DFT results

Crystal; Symmetry; Case; experiment; Method; Remark; Bulk modulus B_0 [GPa]
Zn3Mg3S4Te2; P3m1; -; -; GGA-PBEsol; -; 55
CuTa; P2_1/m; fixed TaRh cell; -; GGA-PBEsol; -; 146
scheelite-type CaMoO4; I41/a; -; bulk modulus = 81 GPa (powellite, single crystal, 298 K, adiabatic); PET-MAD-S 1.6 (machine-learned potential); -; 84
NiRu2OsLa2; C2/m; -; -; MACE-MPA-0 (machine-learned potential); -; 144
Sr2AsI; R-3m; -; -; SevenNet-l3i5 (machine-learned potential); -; 29
Sb4S2TeSeCl4; Cm; -; -; PET-OMat-S+D3(BJ) (machine-learned potential); doubtful: it relaxed to a cell whose proportions differ from the given one's by over 8%; 22
Ir2CrTe4; C2/m; -; -; PET-OMat-S (machine-learned potential); -; 58
Mg5Pd3; Cmmm; -; -; MACE-MPA-0 (machine-learned potential); -; 70
HgCaKSb; P-43m; fixed KBaHgSb cell; -; PET-OMat-S+D3(BJ) (machine-learned potential); -; 13
Al2InVSr2S8; P-42m; -; -; HSE; -; 35
CoIr4Zn; P4/mmm; -; -; rVV10; -; 241
AlTi2Si2; Immm; -; -; r²SCAN; -; 144
MoRu12; Im-3; -; -; PET-OMat-S (machine-learned potential); -; 269
Sc5In3; Cmmm; -; -; r²SCAN; doubtful: it relaxed to a cell whose proportions differ from the given one's by over 8%; 60
VSi7C8; P3m1; -; -; PET-OMat-S (machine-learned potential); -; 206
InNbTaC; P-3m1; -; -; GGA-PBEsol; -; 180
Be2Cd5Se2Te5; R3m; -; -; SevenNet-l3i5+D3(BJ) (machine-learned potential); -; 44
MgScPt4Ga2; Amm2; -; -; PET-OMAD-S (machine-learned potential); -; 135
P; P2/m; -; P (A17 orthorhombic, Cmce): bulk modulus = 29.8 GPa (300 K, high-pressure powder XRD in diamond anvil cell); r2SCAN+D3(BJ); -; 34
SrI2; R-3m; -; -; r2SCAN+D3(BJ); -; 11
AgCsO; I4/mmm; -; -; r²SCAN; -; 25
BiSc3N; Pm-3m; fixed Sc3InN cell; -; r²SCAN; -; 118
Cu2Pt2Co3; C2/m; -; -; MACE-MPA-0 (machine-learned potential); -; 180
Hg2Be4Se3Te3; P3m1; -; -; GGA-PBEsol; -; 57